Calculated properties

[r2SCAN+rVV10] Zr2TiN3 (I4/mmm, no. 139) (remark: doubtful: it includes the strain energy of another functional's geometry): formation energy per atom = -2.02 eV per atom
[SevenNet-0 (machine-learned potential)] InAg2AuO2 (P21/m): formation energy per atom = -0.27 eV per atom
[GGA-PBE] Heusler Ni2MnSn (remark: doubtful: it includes the strain energy of another functional's geometry): formation energy per atom = -0.13 eV per atom; vs measured: formation enthalpy -118.8 kJ/mol (298 K, direct reaction calorimetry)
[PET-OMAD-S (machine-learned potential)] SnPbPCl (P2/m): formation energy per atom = -0.40 eV per atom
[GGA-PBE] ZrTaMoWSi8 (P2, no. 3) (remark: doubtful: it includes the strain energy of another functional's geometry): formation energy per atom = -0.38 eV per atom
[GGA-PBE] Ti2Ga (P6_3/mmc, no. 194) (remark: doubtful: it includes the strain energy of another functional's geometry): formation energy per atom = -0.40 eV per atom; vs measured: formation enthalpy -117 kJ/mol (give or take 0.015, by high-temperature direct synthesis calorimetry)
[GGA-PBE] In2Sb2TeSe5, free-standing 2D crystal: formation energy per atom = -0.32 eV per atom
[GGA-PBEsol] Mg3Zn2CdTe6 (Cm, no. 8): formation energy per atom = -0.59 eV per atom
[r²SCAN] Cd3HgZnSe5 (Cm, no. 8): formation energy per atom = -0.67 eV per atom
[r²SCAN] InSc2AlO6 (R3, no. 146) (remark: doubtful: it includes the strain energy of another functional's geometry): formation energy per atom = -3.19 eV per atom
[GGA-PBEsol] ordered Ta0.5Nb0.5N (P3m1, no. 156): formation energy per atom = -1.32 eV per atom
[GGA-PBE] HfZrO2STe (P2_1, no. 4) (remark: doubtful: it includes the strain energy of another functional's geometry): formation energy per atom = -2.22 eV per atom